Calculated properties

crystal	space group	system	measured	method	remark	result
ordered Ba$_{0.5}$Sr$_{0.5}$O	R-3m	-	-	HSE	-	theoretical minimum direct band gap 3.98 eV
Na2W2O7	Cmce	-	-	DD-r2SCANH with spin-orbit coupling	-	bandgap difference (lowest direct − fundamental, DD-r2SCANH) 0.01 eV
TaSnBaLiO$_6$	R3	-	-	r²SCAN	-	calculated density 6.85 g/cm³; decomposition energy (negative if stable) 93 meV atom⁻¹; E$_{coh}$ per atom 5.82 eV atom⁻¹
Ru$_7$NiB$_{16}$	Imm2	-	-	r²SCAN	-	E$_{form}$ -0.25 eV atom⁻¹
TaSrNaSiO$_6$	F-43m	-	-	r²SCAN	-	self-trapping energy of the hole polaron 0.32 eV; self-trapped hole (STH) level above E$_v$ 1.14 eV
LiMgTiTaO6	R3	-	-	r²SCAN	-	cell volume per atom 10.4 Å^3/atom
La$_9$C$_{48}$O$_8$	P-3m1	-	-	r2SCAN+rVV10	-	surface energy weighted by Wulff facet area fractions 0.90 J/m²; area fraction of the dominant facet family in the Wulff shape 66 %; flatness of the equilibrium crystal shape 5.6; elongation of the equilibrium crystal shape 1; equilibrium morphology sphericity 0.60; E$_f$ of a 5 nm nanoparticle -0.661 eV atom⁻¹
Mn$_2$As$_2$O$_7$	C2/c	-	Mn2As2O7 (C2/m): volume = 12.57 Å³/atom (295 K, diffraction)	r2SCAN+U	-	cell volume per atom 12.7 Å^3/atom
K$_4$Ge$_3$Si$_{20}$	Pm-3n	-	-	r²SCAN	-	modulus of rigidity (G) 55 GPa; Young's modulus (Y) 133 GPa
InIrSm	P6$_3$mc	-	-	r²SCAN	-	modulus of rigidity (G) 20 GPa; Young's modulus (Y) 55 GPa
DyTlO$_2$	R-3m	-	-	HSE	-	cell volume per atom 16.9 Å^3/atom
InW3Te3	P63/m	-	-	r²SCAN	-	theoretical band gap 0.00 eV
MnNi$_{27}$O$_{28}$	C2/m	-	-	r2SCAN+U	-	E$_{form}$ -1.26 eV atom⁻¹
WTa$_{27}$ZnSi$_8$N$_{40}$	R3m	-	-	r²SCAN	-	E$_{form}$ -1.24 eV atom⁻¹
ordered Mg$_{0.5}$Cd$_{0.5}$O	R-3m	-	-	HSE	-	cell volume per atom 11.2 Å^3/atom
ordered Cs$_{0.5}$Rb$_{0.5}$SiTe$_2$	Fmm2	-	-	r²SCAN	-	cell volume per atom 44.0 Å^3/atom
Li3BiZn2O6	P3112	-	-	HSE	-	theoretical band gap 3.16 eV
BaMn4FeGe3	P4/mmm	-	-	r²SCAN	the magnetic order is undecided	largest site-resolved magnetic moment 3.46 μ_B; spontaneous magnetization 0.00 T; magnitude of the spin polarization at the Fermi level 0.00 %; ferromagnetic stabilization energy relative to the lowest competing magnetic order -1 meV per magnetic atom
SbTe$_3$	Cmcm	-	-	r2SCAN+D4	-	calculated density 6.68 g/cm³; decomposition energy (negative if stable) 153 meV atom⁻¹; total DOS at the Fermi energy 0.54 per eV per atom
PdZn$_2$O$_4$	P4$_1$22	(001)-oriented surface	-	r²SCAN	may be polar	γ$_{surf}$ 1.60 J/m²
SnS$_2$O$_8$	P2$_1$/c	face: (0 1 0), atoms: as cut	-	a search for surface states (r2SCAN)	-	theoretical part of the energy gap E$_g$ taken up by surface states 2.43 eV; theoretical extent of occupied surface states into the band gap 1.85 eV; theoretical extent of unoccupied surface states into the band gap 0.59 eV
Zr10ON10	R3m	-	-	r²SCAN	-	calculated density 6.98 g/cm³; decomposition energy (negative if stable) 61 meV atom⁻¹; E$_{coh}$ per atom 7.12 eV atom⁻¹; total DOS at the Fermi energy 0.20 per eV per atom
AlSBr	Pmmn	-	-	HSE	-	theoretical minimum direct band gap 3.26 eV; theoretical band gap including spin-orbit coupling 2.91 eV
TaIrGe	F-43m	-	-	r²SCAN	-	theoretical minimum direct band gap 1.99 eV
Ag$_3$NaO$_4$	P2$_1$/c	neutral missing O atom (v$_{\mathrm{O}}$)	-	r²SCAN	-	total magnetic moment change ΔM upon vacancy formation 0.00 μ_B
CdNaKTe$_2$	Pnma	-	-	r2SCAN+rVV10	-	E$_{form}$ -0.99 eV atom⁻¹
Sn$_2$Pt$_3$	Ibam	-	-	r²SCAN	-	net magnetic moment μ 0.00 Bohr magnetons per atom
SnRhNa	P4/nmm	-	-	r²SCAN	-	modulus of rigidity (G) 21 GPa; Young's modulus (Y) 55 GPa
CaRb$_2$O$_2$	Pbcn	-	-	r²SCAN	-	E$_{form}$ -1.87 eV atom⁻¹
FeHf$_{26}$	I23	-	-	r²SCAN	-	E$_{form}$ 0.07 eV atom⁻¹
Cd$_3$Se$_2$S	Cc	-	-	r2SCAN+rVV10	-	E$_{form}$ -0.74 eV atom⁻¹
Co$_2$Hg$_2$O$_7$	Fd-3m	-	-	r²SCAN	-	theoretical band gap 0.00 eV